DFT results

tetragonal V2Rh9Ir [P4/mmm, #123] was studied in HSE06 hybrid DFT, where its theoretical band gap equals 0.0 eV. Within r2SCAN meta-GGA, tetragonal In3Ga4 [I4/mmm, #139] is found to have a theoretical band gap of 0.0 eV. monoclinic Ga3O3N [Pm, #6] was studied in HSE06 hybrid DFT, where its theoretical band gap equals 2.5 eV. trigonal AgNbWO6 [P-31c, #163] was studied in HSE06 hybrid DFT, where its theoretical band gap equals 2.9 eV. Within HSE06 hybrid DFT, hexagonal La2NiAs2 [P6_3/mmc, #194] is found to have a theoretical band gap of 0.0 eV. monoclinic C4H4Ag2O4S [P2_1/c, #14] was studied in HSE06 hybrid DFT, where its theoretical band gap equals 3.9 eV. Within HSE06 hybrid DFT, monoclinic Ca4Te3Br2 [C2/m, #12] is found to have a theoretical band gap of 3.0 eV. Within HSE06 hybrid DFT, monoclinic C13H18O6 [C2, #5] is found to have a theoretical band gap of 4.7 eV. Within HSE06 hybrid DFT, Hf2Te3 [P21/m] is found to have a theoretical band gap of 0.0 eV. monoclinic Ag4Te3Se2 [C2/m, #12] was studied in r2SCAN+rVV10, where its theoretical band gap equals 0.0 eV. Within r2SCAN meta-GGA, orthorhombic YAuGa4 [Cmcm, #63] is found to have a theoretical band gap of 0.0 eV. K4Mn2O7 [C2/m] was studied in HSE06 hybrid DFT, where its theoretical band gap equals 3.1 eV. Within r2SCAN+U, rhombohedral LaNiO3 is found to have a theoretical band gap of 0.0 eV. Measurements on it find a band gap of 0 eV (a metal, no gap). La5Y3S8 [R-3m] was studied in HSE06 hybrid DFT, where its theoretical band gap equals 0.0 eV. triclinic FeGa2SeS3 [P1, #1] was studied in HSE06 hybrid DFT, where its theoretical band gap equals 2.8 eV. orthorhombic Ba4InReO8 [Cmmm, #65] was studied in r2SCAN meta-GGA, where its theoretical band gap equals 0.3 eV. Within HSE06 hybrid DFT, tetragonal Ba2Ir2GeSi [P4mm, #99] is found to have a theoretical band gap of 0.0 eV. Within HSE06 hybrid DFT, rhombohedral silver bismuth selenide [R-3m, #166] is found to have a theoretical band gap of 0.7 eV. Measurements on AgBiSe2 (P-3m1) find a band gap of 0.6 eV (at an unstated temperature). orthorhombic Ir6Zn5Ga [Immm, #71] was studied in r2SCAN meta-GGA, where its theoretical band gap equals 0.0 eV. SrGaPuO5 [C2/c] was studied in HSE06 hybrid DFT, where its theoretical band gap equals 2.7 eV. Within HSE06 hybrid DFT, monoclinic RbEu(NH2)3 [C2/c, #15] is found to have a theoretical band gap of 0.6 eV. LaZnAsO [R-3m] was studied in HSE06 hybrid DFT, where its theoretical band gap equals 1.7 eV. In the lab, LaZnAsO (P4/nmm) shows an optical gap of 1.5 eV (direct allowed; weak absorption tail below 3 eV, assigned with bulk data and calculations, optical absorption). TaNiTe5 [Cmcm] was studied in HSE06 hybrid DFT, where its theoretical band gap equals 0.0 eV. Ba2Y(BO3)2Cl [P21/m] was studied in HSE06 hybrid DFT, where its theoretical band gap equals 5.8 eV. wurtzite gallium phosphide [P6_3mc, #186] was studied in HSE06 hybrid DFT, where its theoretical band gap equals 2.2 eV. Experimentally, GaP (wurtzite, P63mc) has a band gap of 2.13 eV (nanostructure, 4 K). monoclinic Gd3YAl4O12 [Pm, #6] was studied in HSE06 hybrid DFT, where its theoretical band gap equals 6.9 eV. Within r2SCAN meta-GGA, trigonal Ra3Sc2AmO9 [P-3m1, #164] is found to have a theoretical band gap of 0.3 eV. Within HSE06 hybrid DFT, Ag2V3SeS6 [Amm2] is found to have a theoretical band gap of 0.9 eV. C8H20Cl2CoN4O4 [P-1] was studied in HSE06 hybrid DFT, where its theoretical band gap equals 4.2 eV. Within HSE06 hybrid DFT, orthorhombic PbCl3 [Pmmn, #59] is found to have a theoretical band gap of 0.0 eV. Within HSE06 hybrid DFT, tetragonal rubidium tetrachlorochromate(II) (Rb2CrCl4) [I4/mmm, #139] is found to have a theoretical band gap of 0.7 eV. Within HSE06 hybrid DFT, monoclinic Ba3H2As4O14 [C2/c, #15] is found to have a theoretical band gap of 5.7 eV.